GGA-PBEsol predicts that the Ti_Nb defect in tetragonal tantalum niobium carbide (TaNbC2) [P4/mmm, no. 123] (1 in 8) (remark: doubtful) has a substitutional energy of -0.75 eV. GGA-PBEsol gives the Fe_Ti defect (site 1 of 2) in monoclinic barium strontium titanium oxide (BaSrTi2O6) [Cm, no. 8] (1 in 6) a lattice constant a of 5.539 Å, a b lattice parameter of 5.539 Å, a c lattice constant of 7.846 Å, an average nearest-neighbor distance at the 6-coordinate dopant site of 1.906 Å and a relative change in mean atomic volume of -2.331 %. GGA-PBEsol predicts that rhombohedral yttrium scandium indium nitride (Y2ScInN4) [R-3m, no. 166] has a reciprocal of the direction-averaged inverse hole effective mass of 0.538 m_e. GGA-PBEsol gives the hexagonal diamond Si (10-10) surface [P6_3/mmc, no. 194] (13.3 Å film, hydrogen-capped) an EA of 3.87 eV. Experimentally, LiAlO2 (phase not stated) has a formation enthalpy of -1188.7 kJ/mol (298 K). SevenNet-0+D3(BJ) (machine-learned potential) gives α-LiAlO2 a formation energy of -2.87 eV per atom. MS2 predicts that the hexagonal Si1 Sn1 (11-20) surface [P6_3mc, no. 186] (4.2 Å film, hydrogen-capped) has a theoretical E_gap of 3.07 eV. MACE-MPA-0 (machine-learned potential) gives the (110) surface of BN [F-43m] (7.7 Å film) a surface formation energy of 2.85 J/m². DFT-LDA predicts that the Br_Te defect in trigonal Mo1 Se1 Te1 [P-3m1, no. 164] (under +1.2% of biaxial strain in the (0001) plane (on the ordered crystal's own axes), 1 in 8) (remark: doubtful: it includes the strain energy of another functional's geometry) has a substitutional energy of 0.22 eV. GGA-PBEsol predicts that tetragonal intermetallic Ag6InSn [P4/mmm, no. 123] has a density of states within about 0.4 eV of the Fermi energy of 0.299 states/eV per atom. GGA-PBE gives Te substituting for As in CuPt-ordered Ga2PAs [R3m] (1 in 7) (remark: doubtful) a substitutional energy of 0.98 eV. rev-vdW-DF2 gives a two-dimensional crystal of monoclinic Ge4 S1 Se1 Te2 [P2_1/m, no. 11] (1 layer) a cleavage energy of 0.52 J/m². PET-OMAD-S (machine-learned potential) predicts that the hexagonal intermetallic TiAl (11-20) surface [P-6m2, no. 187] (7.2 Å film) has a surface formation energy of 1.70 J/m². GGA-PBEsol gives the (11-20) facet of rhombohedral thallium bismuth sulfide (TlBiS2) [R-3m, no. 166] (8.2 Å film) an EA of 3.38 eV. HSE gives a two-dimensional crystal of Bi1 S3 Sb3 Te3 (remark: doubtful) an E_vac − E_VBM of 5.71 eV. GGA-PBEsol gives the (11-20) facet of rhombohedral magnesium tin arsenide (MgSnAs2) [R3m, no. 160] (6.4 Å film) (remark: doubtful) a density of states within about 0.2 eV of the Fermi energy of 0.284 states/eV per atom. HSE03 predicts that a two-dimensional crystal of rhombohedral lead zinc selenide (PbZnSe2) [R3m, no. 160] (1 layer) (remark: doubtful) has an EA of 4.40 eV. PBE+D3(BJ) gives 2H-WSSe [P63mc] a V/N of 18.6 Å³ per atom. DFT-LDA gives orthorhombic As1 In3 P2 [Imm2, no. 44] a formation energy of -0.21 eV per atom. r²SCAN predicts that the In_Mo defect in hexagonal Mo1 O2 S2 W1 [P-6m2, no. 187] (under -1% of biaxial strain in the (0001) plane (on the ordered crystal's own axes), 1 in 4) (remark: doubtful) has a density of states within about 0.4 eV of the Fermi energy of 0.253 states/eV per atom. GGA-PBE predicts that the α-Ti (11-20) surface [P6_3/mmc, no. 194] (7.2 Å film) (remark: doubtful) has a density of states within about 0.2 eV of the Fermi energy of 1.055 states/eV per atom. r²SCAN predicts that the (001) surface of RuCo4 [C2/m] (15.8 Å film) has a density of states within about 0.2 eV of the Fermi energy of 0.868 states/eV per atom, a spin polarization near E_F of -34.42 % and a largest local magnetic moment (spin contribution) of 2.027 μB. In the lab, RuSi (P213) shows a band gap of 0.26 eV (electrical transport). HSE predicts that FeSi-type RuSi (remark: doubtful: the step to a band edge, which was taken from another method's bands, may not hold here) has a theoretical E_gap of 0.68 eV. MACE-MPA-0 (machine-learned potential) predicts that orthorhombic zirconium tantalum silicide (ZrTa2Si6) [C222, no. 21] has a V/N of 15.0 Å³ per atom. GGA-PBEsol predicts that MgCdSn2O6 [R3] has a formation energy of -1.84 eV per atom. PBEsol+D3 predicts that monoclinic Cd6 S1 Se4 Te1 [Cm, no. 8] (remark: doubtful: it includes the strain energy of another functional's geometry) has a Cd3SSe2–Cd3TeSe2 mixing energy (Cmc21 endmembers as reference) of 3.586 meV atom⁻¹. HSE gives the (11-20) facet of rhombohedral magnesium cadmium telluride (MgCdTe2) [R3m, no. 160] (9.3 Å film) a theoretical E_gap of 2.63 eV. DFT-LDA predicts that monoclinic hafnium zirconium tin selenide (HfZrSnSe6) [Cm, no. 8] (remark: doubtful: it includes the strain energy of another functional's geometry) has a formation energy of -0.96 eV per atom. PBE+D4 gives the tetragonal H1 Li4 N1 (001) surface [I4_1/a, no. 88] (12.3 Å film) an EA of 1.27 eV. GGA-PBEsol gives the tetragonal intermetallic RhPt (110) surface [P4/mmm, no. 123] (7.7 Å film) a work function of 5.50 eV. GGA-PBEsol predicts that C substituting for N (site 2 of 8) in GeSi2N4 [Pm] (1 in 16) has a lattice constant a of 7.829 Å, a b lattice parameter of 2.972 Å, a c lattice constant of 7.869 Å, an average nearest-neighbor distance at the 3-coordinate dopant site of 1.846 Å and a relative change in mean atomic volume of 1.328 %. MACE-MPA-0 (machine-learned potential) gives orthorhombic C1 N2 Ta2 V1 [Amm2, no. 38] a Hill-averaged shear modulus G_H of 70.38 GPa and an E_VRH of 194.1 GPa. GGA-PBE predicts that the neutral Li_i defect in rock-salt MgS [Fm-3m, no. 225] (32-atom cell, S-rich) (remark: doubtful) has a defect formation energy of 1.84 eV.